{"compound": "trigonal Ca3In3Si2TaO14", "space_group": "P321", "method": "r2SCAN meta-GGA", "energy of formation [eV per atom]": -2.78}
{"compound": "tetragonal Ba2ScBiN6", "space_group": "P4/mmm", "system": "+2.4% uniaxial strain along [110], other dimensions held", "method": "r2SCAN meta-GGA", "density of states within about 0.2 eV of the Fermi level [states/eV per atom]": 1.086, "energy relative to the unstrained cell [meV/atom]": 4.059, "uniaxial stress, positive in tension [GPa]": 3.309}
{"compound": "FeNiAl2", "space_group": "P4/mmm", "method": "r²SCAN-L", "volume [Å³ per atom]": 11.6}
{"compound": "tetragonal InAuSn", "space_group": "I4/mmm", "method": "MACE-MPA-0 (machine-learned potential)", "remark": "without LO-TO splitting", "top optical phonon [cm⁻¹]": 138}
{"compound": "NbTiCo10", "space_group": "P312", "system": "at 1.5 GPa", "method": "r2SCAN meta-GGA", "remark": "doubtful", "volume [Å³ per atom]": 11.5}
{"compound": "orthorhombic Co2Pt2Ni", "space_group": "Imm2", "system": "-2.25% biaxial strain in the (001) plane", "method": "r2SCAN meta-GGA", "net moment [μB per atom]": 1.06}
{"compound": "rock-salt SnTe", "space_group": "Fm-3m", "system": "+0.5% uniaxial strain along [111]", "method": "vdW-DF-cx", "volume [Å³ per atom]": 31.5, "measured": "unstrained SnTe (Fm-3m): volume 31.11 Å³/atom (diffraction)"}
{"compound": "tetragonal K4WO5", "space_group": "I4", "system": "+1% biaxial strain in the (110) plane", "method": "PET-OMat-S (machine-learned potential)", "energy relative to the unstrained cell [meV/atom]": 0.074, "mean in-plane stress, positive in tension [GPa]": 0.110}
{"compound": "triclinic C8H12O4", "space_group": "P-1", "system": "at 6 GPa", "method": "TASK", "remark": "doubtful", "hole mass (harmonic mean over directions) [m_e]": 1.975}
{"compound": "tetragonal NaHSe", "space_group": "P4mm", "method": "PET-OMAD-S+D3(BJ) (machine-learned potential)", "energy of formation [eV per atom]": -0.49, "measured": "NaHSe (II, R-3m): formation enthalpy -27.8 kcal/mol"}
{"compound": "trigonal ScAgTe2", "space_group": "P3m1", "method": "MS-PBEl", "energy of formation [eV per atom]": -0.82}
{"compound": "tetragonal Y2In2Ge2N", "space_group": "I4/mmm", "method": "PET-OMAD-S (machine-learned potential)", "bulk modulus [GPa]": 77}
{"compound": "tetragonal ZnV2O4", "method": "DFT (PBEsol)", "reflectance at 589 nm [%]": 25.37, "refractive index at 589 nm": 1.667, "extinction coefficient at 589 nm": 1.350, "refractive index at 193 nm": 2.457, "extinction coefficient at 193 nm": 1.369}
{"compound": "monoclinic Ag6Cu", "space_group": "C2/m", "system": "+1.8% shear strain between [100] and [010]", "method": "DFT (PBEsol)", "remark": "doubtful", "density of states within about 0.2 eV of the Fermi level [states/eV per atom]": 0.247}
{"compound": "orthorhombic MoWTiHf2N5", "space_group": "Imm2", "method": "DFT (PBEsol)", "energy of formation [eV per atom]": -1.27}
{"compound": "Sc2NiGaO6", "space_group": "R3", "system": "on the lattice of Sc2NiAlO6", "method": "r2SCAN meta-GGA", "density of states within about 0.2 eV of the Fermi level [states/eV per atom]": 0.294, "spin polarisation near the Fermi level [%]": 100, "largest spin moment on one atom [μB]": 0.944}
{"compound": "cubic IrAg7", "space_group": "Fm-3m", "system": "at 6 GPa", "method": "HLE17", "calculated band gap [eV]": 0.00}
{"compound": "monoclinic Sr4GeSeI2", "space_group": "P2/m", "method": "r2SCAN meta-GGA", "lattice constant a [Å]": 8.006, "lattice constant b [Å]": 4.655, "lattice constant c [Å]": 8.341, "density [g/cm³]": 4.267, "mean distance to the nearest neighbour [Å]": 3.183, "β of the conventional cell [°]": 108.8}
{"compound": "triclinic Al5GaN5As", "space_group": "P1", "system": "-2.4% biaxial strain in the (001) plane", "method": "r²SCAN+D3(BJ)-ATM", "mean electron mass [electron masses]": 0.28}
{"compound": "tetragonal WMo5Al2", "space_group": "P-4m2", "method": "HSE06 hybrid DFT", "calculated band gap [eV]": 0.00}
{"compound": "CrPt4Cu3", "space_group": "I4/mmm", "method": "MACE-MPA-0 (machine-learned potential)", "elastic constant C44 [GPa]": 103.2, "Poisson's ratio (Hill average)": 0.317, "longitudinal speed of sound in a polycrystal [km/s]": 4.348, "transverse speed of sound in a polycrystal [km/s]": 2.251, "elastic Debye temperature [K]": 311.1}
{"compound": "monoclinic Mo3AgO8", "space_group": "C2/m", "method": "DFT (PBEsol)", "density [g/cm³]": 2.926, "mean distance to the nearest neighbour [Å]": 1.819, "lattice constant a [Å]": 9.847, "lattice constant b [Å]": 5.701, "β of the conventional cell [°]": 113.6, "mean distance from the Mo site to its first shell of neighbours [Å]": 1.862}
{"compound": "delafossite YCuO2", "space_group": "R-3m", "method": "DFT (PBEsol)", "remark": "doubtful", "hole mass (harmonic mean over directions) [m_e]": 1.644}
{"compound": "monoclinic HfNbSnS6", "space_group": "Cm", "method": "HSE06+D3(BJ)", "density of states within about 0.2 eV of the Fermi level [states/eV per atom]": 0.173}